Computed values

formula & space group & case & method & remark & calculated band-gap energy [eV] & expt. \\
\hline
MoSnS4 & I-4 & - & GW (G0W0 from HSE06) & doubtful & 0.6 & - \\
BaAu2SnTe4 & I222 & - & TASK & - & 0.8 & - \\
Ga2IBr3 & Cm & - & rVV10 & - & 1.7 & - \\
1T-TiTe2 & - & uniaxially strained by +1.5% along [1-100], zero transverse strain & r²SCAN & - & 0.0 & unstrained TiTe2 (P-3m1): band gap = 0 eV (metallic, no gap) \\